First-principles data

Cr3Si-type Mo3Sn
functional: r2SCAN meta-GGA
remark: without LO-TO splitting
maximum zone-center phonon frequency (no LO-TO splitting): 243 1/cm

IrNiCu (P3m1), in the CoNiCu lattice
functional: MACE-MPA-0 (machine-learned potential)
remark: without LO-TO splitting
maximum zone-center phonon frequency (no LO-TO splitting): 315 1/cm

AgSnSb (F-43m), uniaxial strain ∥ [001]: +0.75%
functional: PET-OMat-S+D3(BJ) (machine-learned potential)
lowest q = 0 optical phonon frequency ν_opt (minus sign if imaginary): 67.23 1/cm

Mg2ZrSO3 (Cm)
functional: r2SCAN meta-GGA
average distance d_avg from O to the 4 nearest atoms: 2.119 Å
average distance d_avg from S to the 4 nearest atoms: 2.476 Å

CaRhP (I4_1md)
functional: TM
V/N: 18.8 A^3/atom

YTi2InC (P4/mmm)
functional: r2SCAN+SOC
density of electronic states g(E) within roughly 0.2 eV on either side of the Fermi level: 0.803 states/eV per atom

Na2LiInBr2Cl4 (P1), uniaxial strain ∥ [100]: +1.6%
functional: r2SCAN meta-GGA
total (electronic + ionic) dielectric constant: 6.7

GaBNP (P3m1), -3.6% isotropic strain within the (0001) plane
functional: optB88-vdW
CBM effective mass: 0.25 m0

YGeTe3 (P-31m)
functional: LDA+U
orientationally averaged effective hole mass (harmonic average): 0.429 m0

Nb4Rh4BiSb3 (P-43m)
functional: r2SCAN meta-GGA
V/N: 20.1 A^3/atom

ScBi3Se4Cl4 (Cm)
functional: MACE-MPA-0+D3(BJ) (machine-learned potential)
V/N: 28.5 A^3/atom

KBa2TlI6 (R3)
functional: HISS
calculated direct gap Eg,dir: 4.987 eV

Sn7S5Se2 (R-3m)
functional: rMS-RPBEl
ΔEf: -0.28 eV/atom

rubidium auride (RbAu) (Fm-3m)
functional: vdW-DF-cx
V/N: 40.1 A^3/atom
experimental value: RbAu (Pm-3m): volume = 34.41 Å³/atom (293 K, diffraction)

LiNbO3-type zinc metatitanate (R3c), -3% isotropic strain within the (0001) plane
functional: DFT-LDA
strain energy Es: 23.57 meV/atom
average in-plane normal stress (+ tensile, − compressive): -12.54 GPa

Cs2LiIrCl6 (P-3m1)
functional: DFT (PBEsol)
total (electronic + ionic) dielectric constant: 7.3

barium zincate (BaZnO2) (Cmcm), at 10 GPa
functional: HSE06 hybrid DFT
calculated band-gap energy: 4.18 eV

Hg2Te2Se3S (Cm)
functional: r2SCAN+D3(BJ)
V/N: 26.9 A^3/atom

SiGe (Pmm2)
functional: r2SCAN meta-GGA
calculated band-gap energy: 0.75 eV
experimental value: Si0.5Ge0.5 (alloy, amorphous): optical gap = 1.45 eV (film, hydrogenated a-Si,Ge:H, about 50 at.% Ge, glow discharge, Tauc plot)

CuAu-ordered copper indium telluride (P-4m2)
functional: r2SCAN meta-GGA
lowest q = 0 optical phonon frequency ν_opt (minus sign if imaginary): 47.81 1/cm
mean phonon thermal conductivity κph at a temperature of 300 K: 8.289 W m-1 K-1
κL perpendicular to c at 300 K: 8.760 W m-1 K-1
lattice thermal conductivity in the c direction at 300 K: 7.348 W m-1 K-1
mean κ_lat of the monoisotopic crystal at T = 300 K: 8.408 W m-1 K-1
experimental value: CuInTe2 (chalcopyrite, I-42d): thermal conductivity = 4.9 W/(m K) (300 K)

Li4Se3S (P3m1)
functional: MACE-MPA-0 (machine-learned potential)
Hill-averaged shear modulus GH: 8.32 GPa
Young's modulus E in the Hill approximation: 22.57 GPa
elastic constant C11: 42.52 GPa
elastic constant C12: 30.18 GPa
elastic constant C13: 5.61 GPa
elastic constant C33: 68.69 GPa

Y2H2SeS3 (Pm)
functional: rVV10
V/N: 22.2 A^3/atom

TaNb3Ru2 (Amm2)
functional: rev-vdW-DF2
remark: doubtful: it includes the strain energy of another functional's geometry
ΔEf: -0.21 eV/atom

NbHfAl (Imma)
functional: r2SCAN meta-GGA
lowest q = 0 optical phonon frequency ν_opt (minus sign if imaginary): -67.12 1/cm

Cu2Ga2STe3 (C2), +2% isotropic strain within the (001) plane
functional: PET-MAD-S 1.6 (machine-learned potential)
remark: without LO-TO splitting
maximum zone-center phonon frequency (no LO-TO splitting): 279 1/cm

Al3InP2AsSb (P1)
functional: PET-OMat-S (machine-learned potential)
V/N: 24.8 A^3/atom

HfSeH2 (R-3m), -1% isotropic strain within the (0001) plane
functional: r2SCAN+rVV10
strain energy Es: 2.186 meV/atom
average in-plane normal stress (+ tensile, − compressive): -2.694 GPa

Zr5Nb3 (P4/mmm)
functional: r2SCAN meta-GGA
ΔEf: 0.12 eV/atom

LiRhTe2 (P-3m1)
functional: LAK
density of electronic states g(E) within roughly 0.2 eV on either side of the Fermi level: 0.171 states/eV per atom
average electron speed at the Fermi level: 2.882 10⁵ m/s

Heusler HfPd2Al (Fm-3m)
functional: PET-OMAD-S (machine-learned potential)
longitudinal acoustic velocity (polycrystalline average): 4.189 km s⁻¹
vt (polycrystal): 1.488 km s⁻¹
Debye temperature from elastic constants: 199.7 K
experimental value: Debye temperature = 182 K (polycrystal, calorimetric, T³ term of the low-temperature heat capacity)

Tl3VSe4 (I-43m)
functional: DFT (PBEsol)
V/N: 28.1 A^3/atom

BaO4 (C2/c)
functional: r2SCAN+D3(BJ)-ATM
density of electronic states g(E) within roughly 0.4 eV on either side of the Fermi level: 1.032 states/eV per atom